First-principles data

1. Sc2PC (space group R-3m, No. 166): optB88-vdW volume 16 Å^3/atom
2. 4H hexagonal silver, (0001)-plane biaxial strain: -1%: DFT-HSE06 volume 18 Å^3/atom; vs measured: unstrained Ag (P63/mmc): volume = 18.04 Å³/atom (diffraction)
3. CdSn3O4 (space group Amm2, No. 38), (001)-plane biaxial strain: +1%: HSE06+D3(BJ) volume 16 Å^3/atom
4. CaPdAlSi2 (space group I-4m2): optB88-vdW volume 18 Å^3/atom
5. AlInGa4P2Sb4 (space group Cm, No. 8): PET-OMat-S (machine-learned potential) volume 28 Å^3/atom
6. TaNb2Si2 (space group P4/mbm, No. 127): PET-OMat-S (machine-learned potential) volume 16 Å^3/atom
7. MoSi2-type Cr2Al, (110)-plane biaxial strain: -0.8%: DFT-PBEsol volume 12 Å^3/atom
8. RhSi2 (space group Fm-3m, No. 225): DFT-PBEsol volume 15 Å^3/atom
9. SnSiGe2 (space group Pmn21, No. 31): GFN1-xTB (tight binding) volume 25 Å^3/atom
10. Ag2HgGeS4 (space group I-42m): DFT (LDA) volume 22 Å^3/atom
11. La2YInN (space group P4/mmm, No. 123): DFT (LDA) volume 24 Å^3/atom
12. B1 indium nitride, -1.5% [110] uniaxial strain: DFT-PBEsol volume 12 Å^3/atom; vs measured: unstrained InN (P63mc): volume = 15.39 Å³/atom (diffraction)
13. 2H-AuAlO2 (space group P63/mmc): MS0 volume 11 Å^3/atom
14. Zr2TiS3H3Br3 (space group Cm, No. 8): DFT (LDA) volume 16 Å^3/atom
15. Ra2Cu4AsP3 (space group Amm2, No. 38): DFT-PBEsol volume 20 Å^3/atom
16. MgHg2S3 (space group Immm): DFT (LDA) volume 19 Å^3/atom